We ran PBEsol on NaGaW₂O₈ in P3̄m1, no. 164 and found that its elastic modulus C33 is 46.58 GPa, its elastic modulus C44 is 11.97 GPa, its median optical excitation energy is 7.928 eV, its polycrystalline Poisson's ratio ν (Hill average) is 0.325, its longitudinal sound speed in the polycrystalline material is 3.759 km s⁻¹ and its isotropic aggregate VS is 1.914 km s⁻¹.
When Mg₆SnAl in P4/mmm, no. 123 (same cell size and shape as Mg₆GaAl) is calculated with r2SCAN, the elastic modulus C33 is 105.0 GPa, the polycrystalline Poisson's ratio ν (Hill average) is 0.279, the longitudinal sound speed in the polycrystalline material is 5.825 km s⁻¹, the isotropic aggregate VS is 3.226 km s⁻¹ and the Debye temperature from elastic constants is 392.5 K.
When titanium diboride in P6/mmm, no. 191 (same cell size and shape as CrB₂) is calculated with r2SCAN, the elastic modulus C33 is 620.9 GPa, the elastic modulus C44 is 352.3 GPa, the polycrystalline Poisson's ratio ν (Hill average) is 0.144, the longitudinal sound speed in the polycrystalline material is 12.72 km s⁻¹, the isotropic aggregate VS is 8.203 km s⁻¹ and the Debye temperature from elastic constants is 1349 K. Measurements on unstrained TiB2 (AlB2 type, P6/mmm) find a Poisson's ratio of 0.11. Measurements on unstrained TiB2 (P6/mmm) find a C33 of 458.1 GPa (single crystal, 300 K), a C44 of 260 GPa (single crystal, dynamic resonance), a longitudinal speed of sound of 10.79 km/s (ceramic, sample density 4.36 g/cm3), a transverse speed of sound of 7300 m/s (ceramic, about 1% porous, ultrasonic) and a Debye temperature of 820 K (calorimetric, low temperature, acoustic modes only convention, low-temperature heat capacity).
When TiAuGa in P6̄m2, no. 187 is calculated with PBEsol, the elastic modulus C33 is 206.4 GPa, the elastic modulus C44 is 58.61 GPa, the highest Γ-point phonon frequency of the simulation cell is 248.8 cm^-1, the polycrystalline Poisson's ratio ν (Hill average) is 0.306, the longitudinal sound speed in the polycrystalline material is 4.640 km s⁻¹ and the isotropic aggregate VS is 2.452 km s⁻¹.